Simulation summary

Mg3BeSe4 (I-42m) was studied in HSE06 hybrid DFT, where its calculated band gap equals 3.72 eV.
Within r2SCAN+rVV10, Rb₃GdF₆ (P2₁/c) (remark: the magnetic order is undecided) is found to have a largest atomic moment of 6.83 μB, a magnetisation of 0.39 T and a lead of parallel spins over the best other order of 0.0 meV per magnetic atom.
Within HSE06 hybrid DFT, MnZn₂As₂ (Pmmn) is found to have a largest atomic moment of 4.23 μB and a magnetisation of 0.00 T.
Within HSE06 hybrid DFT, AgCu₂TaTe₄ (P4̄2m) is found to have a calculated least direct gap of 2.25 eV.
Within DFT (PBE), Ho₃S₄ (I4̄3d) is found to have a formation energy of -1.98 eV per atom.
Within r2SCAN meta-GGA, Ti₄H (Pm3̄m) is found to have a magnetic moment of 0.00 μB per atom.
Ti₂O (I4₁/amd) was studied in r2SCAN meta-GGA, where its formation energy equals -1.89 eV per atom.
Within r2SCAN meta-GGA, Sb2O3 (P21/c) is found to have a volume of 18.9 Å³ per atom. As measured, Sb2O3 (Fd-3m) has a volume of 17.17 Å³/atom (diffraction).
BaAlBO₄ (Cm) was studied in r2SCAN meta-GGA, where its formation energy equals -3.09 eV per atom.
Within r2SCAN meta-GGA, NaLuF4 (I41/amd) is found to have a shear modulus of 40 GPa and a Young's modulus of 103 GPa.
Within r2SCAN+U, Cs₃Co₂F₁₀ (Pm) is found to have a calculated least direct gap of 1.48 eV.
Within HSE06 hybrid DFT, Sc₂Cl₃ (Pbam) is found to have a calculated least direct gap of 1.26 eV.